DFT results

[r2SCAN] ordered Ge0.5Si0.5O2 (space group Cmmm, no. 65): volume = 8.5 Å³ per atom
[PBEsol] TaNb3As2P2 (space group Cm, no. 8): lattice constant a = 11.94 Å, lattice constant b = 3.376 Å, lattice constant c = 6.755 Å, density = 8.543 g/cm³, mean distance to the nearest neighbour = 2.545 Å, β of the conventional cell = 106.5 °
[PBEsol] LiGaSTe (space group Pm, no. 6), on the lattice of InGaSTe: theoretical band gap = 0.55 eV
[PBE] SrZnSn2O6 (space group P4/mmm): mean electron effective mass = 0.21 electron masses
[LDA] ordered Mg0.125Zn0.875O (space group Pm, no. 6), +1.6% uniaxial strain along [010], other dimensions held: theoretical band gap = 1.01 eV
[PBE0] Hg2TeS (space group P-4m2): theoretical band gap = 0.55 eV
[PBE+U] CuFeV2O6 (space group R3): lattice constant a = 5.090 Å, lattice constant c = 13.97 Å
[PBEsol] BaSrTi2O6 (space group Pmm2), +1% biaxial strain in the (100) plane, other dimensions held: theoretical smallest direct gap = 2.200 eV [measured: BaSrTi2O6 (alloy, Pm-3m): smallest direct gap = 3.96 eV (film, optical transmittance)]
[PBEsol] TiV3O6 (space group R3, no. 146): density of states at the Fermi level = 0.581 states/eV per atom, spin polarisation near the Fermi level = 38.23 %, largest spin moment on one atom = 1.209 μB
[rev-vdW-DF2] TiSn2Se6 (space group R-3, no. 148): formation energy = -0.54 eV per atom
[PBEsol] MoSiC2 (space group P6_3mc, no. 186), -1% uniaxial strain along [0001]: mean transverse strain = 0.275 %
[PBEsol] LiZnN (space group P-43m, no. 215): theoretical band gap = 0.71 eV [measured: LiZnN (F-43m): band gap = 1.98 eV (photoacoustic spectroscopy)]